Computed values

Crystal	Symmetry	System	Functional	Result	measured
YCsO2	P63/mmc	-	r²SCAN	calculated Eg^dir 3.561 eV	-
B3 beryllium sulfide	-	under an applied pressure of 1.5 GPa	HSE	calculated Eg^dir 6.939 eV	-
scandium niobate	Cmc21	+0.8% (001) biaxial strain	HSEsol	calculated Eg^dir 4.437 eV; E(ε) − E(0) 1.451 meV/atom; average in-plane stress (σxx + σyy)/2 (tensile > 0) 2.344 GPa	unstrained ScNbO4 (monoclinic wolframite-type, P2/c): band gap 4.8 eV (powder, UV-vis diffuse reflectance)
CdSr2AsSb	Cmc21	-	DD-RSH-CAM	calculated Eg^dir 1.042 eV	-
In2Al3P5	I-4m2	-	HSE	calculated Eg^dir 2.122 eV	-
ScAl2N3	I-4m2	+2% uniaxial strain along [001], other dimensions held	r²SCAN	calculated Eg^dir 2.856 eV	-
phosphorus	Amm2	+1% (001) biaxial strain	HSE06+D3(BJ)	calculated Eg^dir 1.858 eV	unstrained P (orthorhombic layered black phosphorus, Cmce): band gap 0.3 eV (electrical measurements)
MgZnSSe	R3m	+3% biaxial strain in the (10-10) plane, other dimensions held	HSE	calculated Eg^dir 2.431 eV	-
Sb2S2Te	R3m	-	DD-RSH-CAM	calculated Eg^dir 0.786 eV	-
Au2K3CsAs2	Pm	-	HSE	calculated Eg^dir 1.470 eV	-
ZnTiN2	P3m1	on the lattice of ZnHfN2	HSE	calculated Eg^dir 2.255 eV	-
Ba4Hg2BiAsSb2	Pm	-	HSE	calculated Eg^dir 0.363 eV	-